DFT results

Zr₂Si (I4/mcm, no. 140) by HISS => volume per atom 19.2 Å3/atom; vs experiment: volume = 19.39 Å³/atom (diffraction)
HfSnGe₂O₈ (Imm2, no. 44) by GGA-PBEsol => volume per atom 10.9 Å3/atom
GeCu₂O₄ (C2/c, no. 15), uniaxial strain ε = +2.4% along [100] by r²SCAN => volume per atom 10.8 Å3/atom
cubic BaZrO3 (Pm-3m) by r²SCAN => volume per atom 14.9 Å3/atom; vs experiment: volume = 14.73 Å³/atom (diffraction)
VSe₂ (R3m, no. 160) by LDA (remark: doubtful) => volume per atom 18.2 Å3/atom
Au₂SiS₃ (Cmc2₁, no. 36) by r2SCAN+D3(BJ)-ATM => volume per atom 22.7 Å3/atom
In₂GaAsSb₂ (Imm2, no. 44) by PET-MAD-S 1.6 (machine-learned potential) => volume per atom 30.6 Å3/atom
ordered ZrCuGe₀.₅Si₀.₅Sb (P-4m2, no. 115) by r²SCAN => volume per atom 18.5 Å3/atom
LaMn₂GeSi (I4mm, no. 107) by SevenNet-0 (machine-learned potential) => volume per atom 17.7 Å3/atom
LaPt₂Ag₂ (Fmmm, no. 69) by optPBE-vdW => volume per atom 21.5 Å3/atom
SnPbGe₄S₂Te₄ (Cm, no. 8), (001)-plane biaxial strain: +3% by r²SCAN => volume per atom 28.6 Å3/atom
K2S2O5 (P21/m), -2.25% biaxial strain in the (001) plane by PET-MAD-S 1.6+D3(BJ) (machine-learned potential) => volume per atom 16.6 Å3/atom; vs experiment: unstrained K2S2O5 (P21/m): volume = 17.50 Å³/atom (diffraction)
FeRhCoSi (F-43m, no. 216), uniaxial strain ε = +1% along [001] by MACE-MPA-0 (machine-learned potential) => volume per atom 12.2 Å3/atom
ordered Cd₀.₁₂₅Zn₀.₈₇₅Se₀.₂₅Te₀.₇₅ (Pmm2, no. 25), (010)-plane biaxial strain: -1.6% by GGA-PBEsol => volume per atom 26.6 Å3/atom
YAuSe₂ (R-3m, no. 166) by PET-OMat-S (machine-learned potential) => volume per atom 31.1 Å3/atom
Co₂PtNi (I4/mmm, no. 139), (100)-plane biaxial strain: -2% by EAM (force field) => volume per atom 11.6 Å3/atom
Ba3Zn3AsP2H3 (R3) by MACE-MPA-0 (machine-learned potential) => volume per atom 20.3 Å3/atom
Cs₃Bi₂Br₉ (P-3m1, no. 164), (0001)-plane biaxial strain: -3% by rev-vdW-DF2 => volume per atom 37.6 Å3/atom; vs experiment: unstrained Cs3Bi2Br9 (P-3m1): volume = 38.79 Å³/atom (diffraction)
1T-HfS2 (P-3m1), +2% uniaxial strain along [1-100] by r2SCAN+D3(BJ) => volume per atom 22.5 Å3/atom
VTiSi (I4/mmm) by HSE => volume per atom 14.1 Å3/atom
MgCaO₂ (R-3m, no. 166), (0001)-plane biaxial strain: -2.4% by SevenNet-l3i5 (machine-learned potential) => volume per atom 11.4 Å3/atom
CdSnAsSb (R3m, no. 160), uniaxial strain ε = +4.5% along [0001] by HSE => volume per atom 32.7 Å3/atom
BaRuPb₂O₆ (R-3, no. 148) by HISS => volume per atom 15.6 Å3/atom
ordered Ba₀.₂₅Sr₀.₅Ca₀.₂₅S (Cmmm, no. 65) by SevenNet-l3i5 (machine-learned potential) => volume per atom 28.1 Å3/atom